cubic BaF₂, started as C2/m by HSE06 (remark: doubtful: it includes the strain energy of another functional's geometry) → formation enthalpy -4.04 eV/atom [expt.: formation enthalpy -1207.1 kJ/mol (298 K)]
InBiS2 (space group R3m) by r2SCAN → electron effective mass m* 0.45 m_e
Cu3Ti-type SnCu₃ by r2SCAN → volume per atom 14.0 Å³/atom [expt.: volume 14.05 Å³/atom (diffraction)]
tetragonal GaAuSe₂ (space group P4₂/m), +2% biaxial strain in the (110) plane by PET-OMat-S (machine-learned potential) → volume per atom 35.2 Å³/atom
ZrAgSn (space group F-43m) by PBEsol → lowest q = 0 optical phonon frequency ν_opt (minus sign if imaginary) 151.3 cm⁻¹
rhombohedral InTiSeS (space group R3m) by MACE-MPA-0 (machine-learned potential) → C44 9.03 GPa, Voigt-Reuss-Hill Poisson ratio ν_VRH 0.293, polycrystalline P-wave velocity 3.420 km/s, transverse acoustic velocity vT in polycrystalline form 1.849 km/s, θD from elastic constants 220.1 K
TaMo5 (space group P2/m) by AM05 → D(E) averaged from about 0.2 eV below to about 0.2 eV above EF 0.506 states/eV per atom
tetragonal VTlCs₂Se₄ (space group I4̄2m), -0.75% uniaxial strain along [110] by PBEsol → lowest q = 0 optical phonon frequency ν_opt (minus sign if imaginary) 31.56 cm⁻¹
monoclinic PuCs₂Br₅Cl (space group Cm) by PET-OMat-S (machine-learned potential) → volume per atom 40.2 Å³/atom
trigonal Pt₂ZrSe₆ (space group P3̄m1) by rVV10 (remark: without LO-TO splitting) → top zone-centre optical mode 245 cm⁻¹
ZrSnPtS6 (space group P3m1) by LDA → hole conductivity effective mass (directional harmonic mean) 1.298 m_e
monoclinic GaIn₂P₂As (space group Cm) by PET-OMat-S (machine-learned potential) → VRH shear modulus G 32.65 GPa, Hill Young's modulus EH 82.59 GPa, Voigt-Reuss-Hill Poisson ratio ν_VRH 0.265, empirically predicted hardness HV 4.930 GPa, polycrystalline P-wave velocity 4.636 km/s, transverse acoustic velocity vT in polycrystalline form 2.623 km/s
monoclinic CdHgS₂ (space group Cm), on the lattice of HgZnS2 by HSE06 (remark: doubtful: this method may have relaxed the cell to another structure than the given one) → calculated smallest direct gap 1.403 eV
triclinic Ga₂Ag₂SeSTe₂ (space group P1) by DD-r²SCANH → calculated smallest direct gap 1.583 eV
tetragonal ZrSc₂Mg (space group P4/mmm) by r2SCAN (remark: without LO-TO splitting) → top zone-centre optical mode 248 cm⁻¹
tetragonal SnZnBeSiAs₄ (space group I4̄) by PET-MAD-S 1.6+D3(BJ) (machine-learned potential) → C44 56.48 GPa, Γ-point frequency of the computational cell's topmost phonon branch 504.0 cm⁻¹, excess enthalpy over a mechanical mixture of I4̄ Be₂SnSiAs₄ and I4̄ Zn₂SnSiAs₄ 13.50 meV atom⁻¹, Voigt-Reuss-Hill Poisson ratio ν_VRH 0.239, polycrystalline P-wave velocity 5.046 km/s, transverse acoustic velocity vT in polycrystalline form 2.957 km/s